Calculated properties

* intermetallic ScPt2 (Fd-3m, No. 227): PET-OMAD-S (machine-learned potential) Voigt–Reuss–Hill shear modulus 88.46 GPa, isotropic Young's modulus in the Voigt–Reuss–Hill (VRH) scheme 229.3 GPa, elastic stiffness c11 270.5 GPa, elastic stiffness c12 145.7 GPa, elastic stiffness c44 111.8 GPa, VRH Poisson's ratio 0.296
* intermetallic RhAl (R-3m, No. 166): PBEsol Voigt–Reuss–Hill shear modulus 110.5 GPa, isotropic Young's modulus in the Voigt–Reuss–Hill (VRH) scheme 282.7 GPa, elastic stiffness c11 366.5 GPa, elastic stiffness c12 142.7 GPa, elastic stiffness c13 132.0 GPa, elastic stiffness c33 374.1 GPa
* Ga2AlAs2Sb (I-4m2): PET-OMAD-S (machine-learned potential) Voigt–Reuss–Hill shear modulus 33.08 GPa, isotropic Young's modulus in the Voigt–Reuss–Hill (VRH) scheme 83.42 GPa, elastic stiffness c11 108.0 GPa, elastic stiffness c12 24.04 GPa, elastic stiffness c13 43.60 GPa, elastic stiffness c33 84.65 GPa
* iridium oxide (IrO2) (P4_2/mnm, No. 136): PET-OMAD-S (machine-learned potential) Voigt–Reuss–Hill shear modulus 100.5 GPa, isotropic Young's modulus in the Voigt–Reuss–Hill (VRH) scheme 270.1 GPa, elastic stiffness c11 322.5 GPa, elastic stiffness c12 275.3 GPa, elastic stiffness c13 202.6 GPa, elastic stiffness c33 624.2 GPa
* intermetallic RuCuAl2 (P4/mmm, No. 123): PET-OMat-S (machine-learned potential) Voigt–Reuss–Hill shear modulus 86.49 GPa, isotropic Young's modulus in the Voigt–Reuss–Hill (VRH) scheme 218.5 GPa, elastic stiffness c11 244.8 GPa, elastic stiffness c12 115.1 GPa, elastic stiffness c13 103.6 GPa, elastic stiffness c33 250.3 GPa
* antifluorite K2Se, under 2 GPa pressure: PBEsol Voigt–Reuss–Hill shear modulus 8.63 GPa, isotropic Young's modulus in the Voigt–Reuss–Hill (VRH) scheme 23.32 GPa, elastic stiffness c11 38.66 GPa, elastic stiffness c12 19.80 GPa, elastic stiffness c44 8.14 GPa
* pyrite FeS2 (Pa-3, No. 205): PBEsol Voigt–Reuss–Hill shear modulus 151.8 GPa, isotropic Young's modulus in the Voigt–Reuss–Hill (VRH) scheme 356.8 GPa, elastic stiffness c11 455.9 GPa, elastic stiffness c12 46.54 GPa, elastic stiffness c44 124.1 GPa [lab value: shear modulus 125.7 GPa (pyrite, 298 K, isotropic average), Young's modulus 286.8 GPa (pyrite, 298 K, average value), C11 379.4 GPa (pyrite, single crystal, 298 K), C12 31 GPa (single crystal, 300 K), C44 109.4 GPa (pyrite, single crystal, 298 K)]
* zinc oxide (ZnO), -0.5% biaxial strain parallel to (0001): PBEsol Voigt–Reuss–Hill shear modulus 39.06 GPa, isotropic Young's modulus in the Voigt–Reuss–Hill (VRH) scheme 107.8 GPa, elastic stiffness c11 204.1 GPa, elastic stiffness c12 128.8 GPa, elastic stiffness c13 114.8 GPa [lab value: unstrained ZnO (P63mc): shear modulus 44.3 GPa, C11 207 GPa (300 K), C12 121.1 GPa (single crystal); unstrained ZnO (hexagonal, P63mc): Young's modulus 122 GPa (polycrystal, 293 K); unstrained ZnO (wurtzite, P63mc): C13 106 GPa (single crystal)]
* rock-salt SnTe (Fm-3m), at 3 GPa: PBEsol Voigt–Reuss–Hill shear modulus 33.81 GPa, isotropic Young's modulus in the Voigt–Reuss–Hill (VRH) scheme 85.58 GPa, elastic stiffness c11 172.6 GPa, elastic stiffness c12 4.95 GPa, elastic stiffness c44 16.44 GPa, VRH Poisson's ratio 0.266 [lab value: SnTe (Fm-3m) at ambient pressure: shear modulus 19.7 GPa (ultrasonic pulse echo), Young's modulus 51.2 GPa (ultrasonic pulse echo), C11 112.5 GPa (298 K), C12 7.5 GPa (298 K), C44 11.72 GPa (298 K), Poisson's ratio 0.267 (isotropic average of measured elastic constants)]
* rock salt BaTe (Fm-3m, No. 225): PBEsol Voigt–Reuss–Hill shear modulus 17.80 GPa, isotropic Young's modulus in the Voigt–Reuss–Hill (VRH) scheme 45.07 GPa, elastic stiffness c11 78.29 GPa, elastic stiffness c12 8.99 GPa, elastic stiffness c44 11.01 GPa
* zinc blende BeTe: PBEsol Voigt–Reuss–Hill shear modulus 40.69 GPa, isotropic Young's modulus in the Voigt–Reuss–Hill (VRH) scheme 99.66 GPa, elastic stiffness c11 99.96 GPa, elastic stiffness c12 40.53 GPa, elastic stiffness c44 50.22 GPa [lab value: BeTe (F-43m): C11 89 GPa (film, Raman frequencies of folded acoustic phonons)]
* hcp Mg (P6_3/mmc, No. 194): PET-OMAD-S (machine-learned potential) Voigt–Reuss–Hill shear modulus 19.65 GPa, isotropic Young's modulus in the Voigt–Reuss–Hill (VRH) scheme 49.77 GPa, elastic stiffness c11 62.87 GPa, elastic stiffness c12 25.17 GPa, elastic stiffness c13 18.93 GPa, elastic stiffness c33 67.71 GPa [lab value: shear modulus 16.7 GPa (polycrystal, 99.9+% purity), Young's modulus 45 GPa (hcp, 298 K), C11 58.1 GPa, C12 26.1 GPa (hcp), C13 21.7 GPa (hexagonal, single crystal, 293 K, ultrasonic), C33 62 GPa (hcp, 298 K)]
* B20 CoSi: PET-OMAD-S (machine-learned potential) Voigt–Reuss–Hill shear modulus 120.0 GPa, isotropic Young's modulus in the Voigt–Reuss–Hill (VRH) scheme 305.8 GPa, elastic stiffness c11 380.2 GPa, elastic stiffness c12 148.8 GPa, elastic stiffness c44 122.8 GPa, VRH Poisson's ratio 0.275 [lab value: C11 345.3 GPa (single crystal, 300 K), C12 131.3 GPa (single crystal, 300 K), C44 115.9 GPa (single crystal, 300 K)]
* elpasolite Cs2NaScF6: PBEsol Voigt–Reuss–Hill shear modulus 21.12 GPa, isotropic Young's modulus in the Voigt–Reuss–Hill (VRH) scheme 53.80 GPa, elastic stiffness c11 63.28 GPa, elastic stiffness c12 27.83 GPa, elastic stiffness c44 23.74 GPa
* intermetallic RuIrNiAl3 (P4mm, No. 99): PET-OMAD-S (machine-learned potential) Voigt–Reuss–Hill shear modulus 107.0 GPa, isotropic Young's modulus in the Voigt–Reuss–Hill (VRH) scheme 271.2 GPa, elastic stiffness c11 305.5 GPa, elastic stiffness c12 147.3 GPa, elastic stiffness c13 125.6 GPa, elastic stiffness c33 340.2 GPa
* GaBAs2 (P-4m2, No. 115), uniaxially strained by -1.2% along [110]: PBEsol Voigt–Reuss–Hill shear modulus 67.38 GPa, isotropic Young's modulus in the Voigt–Reuss–Hill (VRH) scheme 164.6 GPa, E_strained − E_unstrained 1.067 meV atom⁻¹, uniaxial stress (+ tensile, − compressive) -1.410 GPa, VRH Poisson's ratio 0.222